Task: estimate the optB88-vdW result for a sheet of WMoS2Te2 (P2/m) (3 layers) (remark: doubtful).
Answer: ionization potential (IP) 3.8 eV

Task: estimate the hybrid DFT (HSE06) result for the (100) surface of HgZn4Te5 (Imm2) (6.5 Å film).
Answer: ionization potential (IP) 5.7 eV

Q: What does DFT-PBEsol give for a (010) slab of CuInS2 (approximately 8 Å thick, indexed in the ordered unit cell, with Te on the outermost S sites)?
A: The ionization potential (IP) is 5.2 eV.

Task: estimate the DFT-PBEsol result for the (101) surface plane of SnGe4 (I4_1/a) (9.9 Å slab, dangling bonds saturated with H).
Answer: ionization potential (IP) 4.6 eV

Task: estimate the DFT (r2SCAN) result for the (10-10) surface plane of Ra2SrPo3 (P-3m1) (13.1 Å thick) (remark: doubtful: the cell's symmetry or starting geometry may have kept it from a lower structure).
Answer: ionization potential (IP) 3.8 eV

Q: What does r2SCAN+SOC give for the (001) surface of beta-CsBiS2 (P21/c) (10.8 Å film)?
A: The ionization potential (IP) is 4.5 eV.

Q: What does HSE12s give for the (001) surface plane of pseudobrookite-type Sc2TiO5 (10.0 Å thick)?
A: The ionization potential (IP) is 8.7 eV.

Task: estimate the DFT (LDA) result for the (100) surface plane of KSnH (Ama2) (7.0 Å thick).
Answer: ionization potential (IP) 2.9 eV

Task: estimate the hybrid DFT (HSE06) result for the (010) surface plane of P4N6O (Pnnm) (3.4 Å thick).
Answer: ionization potential (IP) 6.6 eV

Q: What does DFT-PBEsol give for the (001) surface plane of Ba5P4 (Cmce) (8.3 Å thick)?
A: The ionization potential (IP) is 2.2 eV.

Task: estimate the hybrid DFT (HSE06) result for the (001) surface of ScSe2 (C2/m) (15.7 Å film).
Answer: ionization potential (IP) 5.6 eV

When Cu2SnS3 (Cc) is measured, the ionisation energy is 5.18 eV (powder, photoemission yield spectroscopy).
Q: What does hybrid DFT (HSE06) give for the (100) surface of Cu2SnS3 (Cmc21) (5.7 Å film)?
A: The ionization potential (IP) is 6.1 eV.